{"formula": "xenotime yttrium orthophosphate", "sg": "I41/amd", "case": "on the r2SCAN structure", "experiment": "optical gap 8.55 eV (powder, 7 K, exciton peak in VUV luminescence excitation spectrum)", "xc": "QSGW with the vertex", "calculated band-gap energy [eV]": 10.07}
{"formula": "TlBiS2 (thallium bismuth disulfide)", "sg": "R-3m", "case": "on the r2SCAN+rVV10 structure", "experiment": "band gap 0.4 eV", "xc": "G0W0@HSE06", "calculated band-gap energy [eV]": 0.99}
{"formula": "monoclinic zinc diarsenide", "case": "on the r2SCAN structure", "experiment": "band gap 0.92 eV", "xc": "QSGW", "calculated band-gap energy [eV]": 1.22}
{"formula": "spinel CdIn2O4", "sg": "Fd-3m", "case": "on the r2SCAN structure", "xc": "QSGW with the vertex", "calculated band-gap energy [eV]": 3.75}